- TiMnCo [Cmcm]: DFT (r2SCAN) largest local moment 2.99 μB, magnetisation μ_0M 0.92 T, magnitude of the spin polarization at the Fermi level 39 %, magnetic energy difference ΔE = E_other − E_FM (lowest-energy other order) 122 meV per magnetic atom
- RbCa₇W₇ReO₃₂ [#3]: r²SCANh mean atomic volume 13.4 Å³ per atom
- WMoO₆ [#14], copper interstitial defect (Cuᵢ): DFT (r2SCAN) (remark: may include the filling of a band) binding energy of a single interstitial Cu atom -0.42 eV
- LiVF₆ [#163]: r²SCAN+U+rVV10 formation energy -2.88 eV atom⁻¹
- CoNb₄Te₄(110) [#87], slab: large: RPBE (remark: relaxed again into space group C2/m, with a volume 15% larger than its try's) H adsorption energy (RPBE) 0.30 eV, E_ads of OH (RPBE) -0.57 eV, difference in adsorption energy (H minus OH) calculated with the RPBE functional 0.88 eV
- Ba₃CaH₂S₃ [#123]: DFT (r2SCAN) formation energy -1.81 eV atom⁻¹
- Li3Ga2N3 [P63mc]: CAM-B3LYP computed E_g (CAM-B3LYP) 5.22 eV
- LaTeF(10-13) [#194]: r²SCAN+rVV10 surface formation energy 0.81 J m⁻²
- Zn₂TiSnN₄(010) [#31]: the study of adsorption in HSE06+D4 (starting from r²SCAN+rVV10's structures) energy of adsorption of oxygen from D4-corrected HSE06 2.02 eV, energy of adsorption of sulfur from D4-corrected HSE06 -0.04 eV, HSE06+D4 adsorption energy difference (O minus S) 2.06 eV
- W₄As₃S₈ [#147]: DFT (r2SCAN) formation energy -0.72 eV atom⁻¹
- zinc-blende InP [F-43m], (311) surface: r²SCAN+rVV10 (remark: may be polar) surface formation energy 1.03 J m⁻²; vs expt.: InP (F-43m): surface energy = 0.86 J/m² (single crystal, (110) face, indentation bend fracture)
- TlHoSe₂ [#166]: HSE06+D3 mean atomic volume 27.2 Å³ per atom
- PbBiCuO2S [P4/nmm]: rev-vdW-DF2 net spin moment 0.00 μB per atom
- Ir₅Si₄ [#166]: DFT (r2SCAN) mean atomic volume 13.8 Å³ per atom
- Ag7Au11In2 [P4mm]: DFT (r2SCAN) elastic shear modulus 24 GPa, Young's modulus E 67 GPa
- HfSnO4 [Amm2]: hybrid DFT (HSE06) computed band gap 3.25 eV
- LaRh2Al3 [P6/mmm]: DFT (r2SCAN) square root of the Fermi-surface average of v_F² 4.93 10⁵ m/s, ħω_p,a 3.44 eV, plasma frequency for light polarized along b 3.44 eV, Drude plasma frequency for E ∥ c 5.81 eV
- TlO(OH) [#31]: r²SCAN+rVV10 formation energy -0.94 eV atom⁻¹
- SrSi2O2 [P-3m1]: DFT (r2SCAN) bulk modulus 91 GPa
- Zr2Mn3Ge [P63/mmc]: DFT (r2SCAN) mean energy for a set of vacant lattice sites 2.27 eV
- TiS [#160]: r²SCAN+rVV10 bulk modulus 77 GPa
- Co₃Si [#65]: DFT (r2SCAN) largest local moment 2.07 μB, magnetisation μ_0M 1.17 T, magnitude of the spin polarization at the Fermi level 43 %, magnetic energy difference ΔE = E_other − E_FM (lowest-energy other order) 24 meV per magnetic atom
- Sr2GeNbO6 [Fm-3m]: DFT (r2SCAN) mean atomic volume 12.2 Å³ per atom
- Na₃SbS₄ [#5], element: Na, temperature: 600, vacancies: 2: PET-MAD, by classical dynamics log10 of the Na tracer diffusion coefficient (or its upper bound) at 600 K with 2% Na vacancies, from MD with a universal interatomic potential -5.37 cm²/s, log10 partial ionic conductivity of sodium at 600 K with 2% of Na sites unoccupied (MD with a universal ML force field, value or upper bound) -0.34 S/cm, Na diffusion activation energy E_a (2% of Na sites vacant, MD with a universal MLIP) 0.24 eV
- Li₂₀Sr₁₀GeSi₈O₃₆(O₂)₂(001) [#1]: DFT (r2SCAN) surface formation energy 0.91 J m⁻²
- In₄Sn₃Ta₃S₂₀ [#1]: DFT (r2SCAN) density ρ 4.58 g/cc, energy relative to competing phases 96 meV/atom, E_coh per atom 4.09 eV atom⁻¹, total density of states (TDOS) at E_F 0.53 per eV per atom
- monoclinic CoGe(100), sites: 1: RPA, on RPBE's structures E_ads(H) from the RPA -0.65 eV, E_ads(S) from the RPA -1.36 eV, ΔΔE_ads(H − S) at the RPA level 0.71 eV
- WO₂ [#14]: r²SCAN+U mean atomic volume 12.0 Å³ per atom; vs expt.: volume = 11.09 Å³/atom (diffraction)
- CsIrAs₂Se₆(010) [#12], against: InP: band alignment in G0W0 (on r²SCAN's bands) G₀W₀ ionisation potential (IP) 5.88 eV, electron affinity χ at the G_0W_0 level 4.76 eV, conduction-band discontinuity ΔE_C with respect to InP (one-shot GW, lowest-energy surface) -0.23 eV, G0W0 valence band offset (hole barrier) from InP at the most stable surface -0.11 eV, minimum carrier injection barrier from InP in G0W0 -0.23 eV
- ScHfP₂ [#129], slab: large: RPBE H adsorption energy (RPBE) 0.26 eV, E_ads of CO (RPBE) -0.65 eV, difference in adsorption energy (H minus CO) calculated with the RPBE functional 0.92 eV
- Pb₂HfO₆ [#60]: DFT (r2SCAN) (remark: no self-trapped carrier was found) self-trapping energy E_ST for electrons 0.00 eV
- LaMgNi4 [F-43m]: DFT (r2SCAN) computed band gap 0.00 eV; vs expt.: band gap = 0 eV (a metal, no gap)